Computed values

Sc₂FeSi₂ (C2/m)
functional: r2SCAN
E_f: -0.7 eV per atom

FeAl (I4/mmm)
functional: r2SCAN
E_f: -0.2 eV per atom
experimental value: FeAl (Pm-3m): formation enthalpy = -50 kJ/mol (thermochemical measurement)

Rh₂CuSi (P4/mmm)
functional: r2SCAN
atomic volume: 13 Å^3/atom

Ca₂LuF₇ (Cmme)
functional: r2SCAN
E_f: -4.2 eV per atom